Simulation summary

YPdIn2 (space group Cmcm) | r2SCAN | net magnetization 0.00 μB/atom
triclinic AsCa4HfS23Sc7Zr4 (space group P1) | r2SCAN | net magnetization 0.00 μB/atom
trigonal CsLi2Mo6N39Ti30 (space group P-3) | r2SCAN | net magnetization 0.00 μB/atom
cubic Fe7Pt24 (space group Pm-3m) | r2SCAN | net magnetization 0.77 μB/atom
trigonal ordered Ca2Mg1.5Cd1.5AgAs4 (space group P3m1) | r2SCAN | net magnetization 0.00 μB/atom
orthorhombic CuGa3P2S2 (space group Pmc2_1) | HSE06 | net magnetization 0.00 μB/atom
orthorhombic Cu2NbRbS2Se2 (space group Ama2) | HSE06 | net magnetization 0.00 μB/atom
hexagonal Mo9Se11 (space group P6_3/m) | r2SCAN | net magnetization 0.00 μB/atom
monoclinic Ga2LaNdO6 (space group P2_1/m) | r2SCAN (remark: 4f moments left out) | net magnetization 0.00 μB/atom
monoclinic Pt2ReTa4 (space group P2_1/m) | r2SCAN | net magnetization 0.00 μB/atom
Mo6N7 (space group Fm-3m) | r2SCAN | net magnetization 0.00 μB/atom
Ag3VS4 (space group P-43n) | r2SCAN+rVV10 | net magnetization 0.00 μB/atom
rhombohedral Cl4I2LaY (space group R32) | HSE06 | net magnetization 0.00 μB/atom
tetragonal KLi3O4Ti (space group I4_1/a) | r2SCAN+rVV10 | net magnetization 0.00 μB/atom
lacunar spinel GaSe8V4 (space group F-43m) | r2SCAN | net magnetization 0.38 μB/atom [experimental value: GaSe8V4 (rhombohedral distorted lacunar spinel, R3m): saturation moment per atom = 0.06538 μB (1.8 K, SQUID magnetometry)]
hexagonal GeN3Sc4 (space group P6_3/mmc) | r2SCAN | net magnetization 0.00 μB/atom